Computed values

Compound, Symmetry, System, Theory, Cell volume per atom [Å³ per atom], observed
SnGe₁₂Si, "R3m, #160", at 2 GPa, PBEsol, 23, -
Y₃Ga₅O₁₂ (yttrium gallium garnet), "Ia3̄d, #230", -, PBEsol, 12, volume = 11.55 Å³/atom (diffraction)
ordered Hf₀.₅Zr₀.₅SSe, "C2/m, #12", -, BEEF-vdW, 26, -
Ag7Cu, Fm-3m, -, LDA, 16, -
SnBiSe₃, "R3̄, #148", -, rev-vdW-DF2, 29, -
Cu7Sn3, C2/m, +3% uniaxial strain along [001], r2SCAN, 15, -
LiTaIrAl, "F4̄3m, #216", -, PBEsol, 14, -
ZnSe₂ (zinc diselenide), "Fm3̄m, #225", -, OFR2, 21, -